PBEsol run on AgInSnSe4 (space group I-4) finished: maximum zone-centre vibrational frequency of the computational cell = 230.5 1/cm
PBEsol run on La2RuSe (space group P4/mmm) finished: density of states within about 0.2 eV of the Fermi energy = 0.497 states/eV per atom, Hill-averaged shear modulus GH = 31.10 GPa, E_Hill = 82.01 GPa, elastic constant C11 = 100.1 GPa, elastic constant C12 = 79.97 GPa, elastic constant C13 = 36.50 GPa
MVS run on OsAlCl6 (space group R-3m), in the OsTlCl6 lattice finished: largest atomic spin magnetic moment = 2.081 μB
PET-OMAD-S+D3(BJ) (machine-learned potential) run on Zr3SeS5 (space group R3), (0001)-plane biaxial strain: -0.5% finished: cell volume per atom = 21 Å3/atom
r2SCAN+SOC run on La2Cu3Ge (space group Pmm2), in the La2Zn3Ge lattice finished: density of states within about 0.2 eV of the Fermi energy = 0.563 states/eV per atom
PET-OMat-S (machine-learned potential) run on Ba4PBr5 (space group Immm) finished: Hill-averaged shear modulus GH = 9.35 GPa, E_Hill = 23.70 GPa, maximum zone-centre vibrational frequency of the computational cell = 193.6 1/cm, νH = 0.268, longitudinal wave velocity of the polycrystalline aggregate = 2.735 km s⁻¹, shear sound speed (polycrystalline) = 1.539 km s⁻¹
r2SCAN run on SrRhAl4Si2 (space group P4/mmm) finished: unit-cell parameter a = 4.199 angstrom, c-axis length = 8.319 angstrom, calculated density = 4.015 g/cm³, mean nearest-neighbour distance = 2.572 angstrom
MACE-MPA-0 (machine-learned potential) run on Ti4CoCu3 (space group P4mm) finished: bulk elastic modulus = 150 GPa
rMS-RPBEl run on TiRuAl4 (space group Amm2) finished: cell volume per atom = 15 Å3/atom
r2SCAN run on HfVInN (space group P-3m1), in the HfTiInN lattice finished: calculated band gap = 0.0 eV
r2SCAN run on MgCo5 (space group P-62m), on the lattice of MgRh5 (remark: doubtful: a control may not isolate what it is meant to, or may not be quite as described) finished: softest optical mode frequency at q = 0 (negative if unstable) = -335.9 1/cm
PBEsol run on PtN2 (space group Pa-3), +0.8% biaxial strain in the (001) plane finished: strain energy = 3.054 meV atom⁻¹, average in-plane stress (tensile positive) = 6.502 GPa
MS1 run on KLi2F3 (space group I4/mmm) finished: conduction-band effective mass = 0.63 m0
r2SCAN run on ordered Ba0.25Sr0.75LiSb (space group C2/m) (remark: doubtful) finished: conduction-band effective mass = 0.39 m0
PBEsol run on Cs3TaSe2Po2 (space group Fmm2) finished: E_form = -0.8 eV per atom
vdW-DF-cx run on HfZrCO (space group R3m) finished: cell volume per atom = 12 Å3/atom
r2SCAN run on NbRu3RhAl3 (space group Amm2) finished: density of states within about 0.2 eV of the Fermi energy = 0.303 states/eV per atom
PET-MAD-S 1.6 (machine-learned potential) run on K2MgSiTe4 (space group I-4) (remark: without LO-TO splitting) finished: highest-frequency Γ mode without LO–TO splitting = 351 1/cm
BLYP run on Mn2B (space group I4/mcm) finished: cell volume per atom = 9 Å3/atom [measured: volume = 9.29 Å³/atom (diffraction)]
AM05 run on WNbCN (space group Pmma), in the TaNbCN lattice finished: calculated band gap = 0.0 eV
r2SCAN run on ordered Ga0.5Al0.5P0.5As0.5 (space group R3m), in the InAlPAs lattice finished: mean nearest-neighbour distance = 2.479 angstrom, Ga-site bond length averaged over the 4 nearest neighbours = 2.511 angstrom
HSE06 run on Zn5NiV4O16 (space group C2/m) finished: avg. distance from Zn to its 6 NNs = 2.108 angstrom, avg. distance from Ni to its 6 NNs = 2.085 angstrom
HSE06 run on Ti3Pt (space group P6_3/mmc) finished: cell volume per atom = 16 Å3/atom [measured: Ti3Pt (Pm-3n): volume = 15.91 Å³/atom (diffraction)]
r2SCAN+D3(BJ) run on Ba2SrLu4O9 (space group R3) finished: cell volume per atom = 16 Å3/atom
HSE06 run on B2PAs (space group Pmc21), +2.4% biaxial strain in the (001) plane finished: calculated band gap = 1.4 eV
HSE06 run on CaIn2TiO6 (space group R3), at a pressure of 6 GPa finished: calculated band gap = 4.5 eV
SOGGA run on Ba2SrIn2AsP3 (space group Cm) finished: energy of mixing ΔE_mix (reference states: Ba2SrIn2As4 and Ba2SrIn2P4, both in space group C2/m) = 4.426 meV atom⁻¹
PET-MAD-S 1.6 (machine-learned potential) run on ordered W0.5Mo0.5Ge0.5Si1.5 (space group Amm2) finished: softest optical mode frequency at q = 0 (negative if unstable) = 164.9 1/cm
HSE06 run on PbGeSi4 (space group Imm2) (remark: doubtful: it includes the strain energy of another functional's geometry) finished: E_form = 0.2 eV per atom
PET-MAD-S 1.6 (machine-learned potential) run on Sr2IrZn (space group Amm2) finished: cell volume per atom = 28 Å3/atom
r2SCAN run on KAlSe2 (space group C2) finished: orientationally averaged electronic relative permittivity εr,∞ = 3.295, directionally averaged long-wavelength refractive index = 1.815
PET-OMat-S (machine-learned potential) run on BaPt4Zn (space group F-43m) finished: E_form = -0.4 eV per atom